Formula & Symmetry & Case & Functional & Remark & Result & lab value \\
\hline
TaSi4C5 & P3m1 & - & PET-MAD-S 1.6 (machine-learned potential) & - & elastic constant C44 107.0 GPa & - \\
Nb2GeSn & P-6m2 & - & PET-MAD-S 1.6 (machine-learned potential) & without LO-TO splitting & highest Γ-point phonon frequency 308 1/cm & - \\
Fe4CdB4Pb & Cmmm & - & GGA-PBEsol & - & total magnetic moment per atom 0.43 Bohr magnetons per atom & - \\
MgSn3Zn2O6 & Pm & -1% biaxial strain in the (001) plane & MACE-MPA-0+D3(BJ) (machine-learned potential) & - & total energy per atom referenced to zero strain 0.976 meV per atom; average in-plane stress (tensile positive) -1.023 GPa & - \\
Ge4SSe3 & Pm & - & rev-vdW-DF2 & - & Ge-site bond length averaged over the 3 nearest neighbours 2.568 Å & - \\
InGaPSb & P3m1 & (0001) plane strained biaxially by -2.4% & PET-OMat-S (machine-learned potential) & - & total energy per atom referenced to zero strain 12.19 meV per atom; average in-plane stress (tensile positive) -3.035 GPa & - \\
Pb3Sc2O5F2 & I4/mmm & - & SevenNet-l3i5 (machine-learned potential) & - & compression modulus 74 GPa & - \\
Sn & Imma & - & r²SCAN & - & calculated band gap 0.00 eV & Sn (α (gray tin)): band gap 0.0 eV \\
Ti2SiGe & Pmmm & -1.5% (001) biaxial strain, out-of-plane dimension fixed & TPSS & - & DOS near EF (about ±0.2 eV) 0.567 states/eV per atom & - \\
TiNb2N3 & I4/mmm & - & GGA-PBE & without LO-TO splitting & highest Γ-point phonon frequency 562 1/cm & - \\
MgAgN & Pnma & uniaxial strain ∥ [100]: +1.6% & GGA-PBEsol & - & volume 12.9 Å³ per atom & - \\
LiFeH4 & Cmmm & - & rev-vdW-DF2 & - & total magnetic moment per atom 0.29 Bohr magnetons per atom & - \\
fcc Fe & Fm-3m & - & r²SCAN & - & calculated density 7.644 g/cc; average nearest-neighbor distance 2.579 Å; lattice parameter a 3.647 Å; Fe-site bond length averaged over the 12 nearest neighbours 2.579 Å & density 7.65 g/cm³ (γ, fcc, high-temperature phase), a = 3.65 Å (γ, fcc, high-temperature phase) \\
NaCl-type SrSe & - & - & r²SCAN & - & directionally averaged hole effective mass (harmonic mean) 0.469 m_e & - \\
MnFe2Ni9 & Cmmm & - & r²SCAN & doubtful: it includes the strain energy of another functional's geometry & formation energy -0.16 eV per atom & - \\
HfZrC2 & R-3m & (0001) plane strained biaxially by -2% & GGA-PBEsol & - & εzz (z normal to the (0001) plane) 1.141 % & - \\
CdMg4O5 & I-4m2 & (001) plane strained biaxially by -0.8% & LDA & doubtful & directionally averaged hole effective mass (harmonic mean) 1.370 m_e & - \\
CdMnSSe & R3m & - & PBE+rVV10L & - & DOS near EF (about ±0.4 eV) 0.161 states/eV per atom; maximum local spin moment 4.198 μ_B & - \\
W3MoO12 & Pmm2 & (001) plane strained biaxially by +1.5% & GGA-PBE & doubtful & effective mass of electrons 0.24 m_e & - \\
Sn2SSe & Amm2 & - & rVV10 & - & volume 26.8 Å³ per atom & - \\
CsAuSe & Cmcm & - & PBE+SOC & - & calculated band gap 1.63 eV & - \\
Na4Cd2CS2 & P4/mmm & - & LDA & - & DOS near EF (about ±0.2 eV) 0.391 states/eV per atom & - \\
BaZrPb6 & P4/mmm & - & PET-OMat-S (machine-learned potential) & - & elastic constant C44 18.88 GPa & - \\
sphalerite ZnSe & - & (111) plane strained biaxially by +1% & PBE+D3(BJ) & - & volume 22.9 Å³ per atom & unstrained ZnSe (F-43m): volume 22.76 Å³/atom (diffraction) \\